When FeAsO4 (P21/c) is measured, the volume is 12.36 Å³/atom (diffraction). When monoclinic FeAsO₄ is calculated with DFT-HSE06 (remark: not the ground state), the volume is 13 Å³/atom.
As measured, TaN (P6/mmm) has a volume of 11.31 Å³/atom (diffraction). We ran HISS on tetragonal TaN (I4₁md, #109) and found that its volume is 11 Å³/atom.
We ran MACE-MPA-0 (machine-learned potential) on tetragonal La₄FeCo₃Sn₄N₄ (I4̄2m, #121) and found that its volume is 18 Å³/atom.
We ran PET-OMat-S (machine-learned potential) on monoclinic Y₈CoAg₂ (C2/m, #12) and found that its volume is 27 Å³/atom.
We ran DFT-r2SCAN on ScMnFeCoC (Pmmm) (remark: doubtful) and found that its volume is 12 Å³/atom.
We ran BEEF-vdW on monoclinic PdRhAg (P2/m, #10) and found that its volume is 16 Å³/atom.
When rhombohedral CoCu (R3̄m, #166) is calculated with PET-OMat-S (machine-learned potential), the volume is 11 Å³/atom.
When monoclinic Pt₂AgGe (C2/m, #12) is calculated with DFT-PBEsol, the volume is 16 Å³/atom.
When monoclinic ordered Cd₀.₂₅Zn₀.₇₅S (Cm, #8) is calculated with DFT-PBEsol, the volume is 21 Å³/atom.
When PtNi3B2 (Fmm2) is calculated with PET-OMat-S (machine-learned potential), the volume is 10 Å³/atom.
We ran DFT-PBEsol on tetragonal Ti₄Pd (I4/mmm, #139) and found that its volume is 16 Å³/atom.
We ran PET-OMat-S (machine-learned potential) on rhombohedral Ca₄Au₃Bi (R3̄m, #166) and found that its volume is 26 Å³/atom.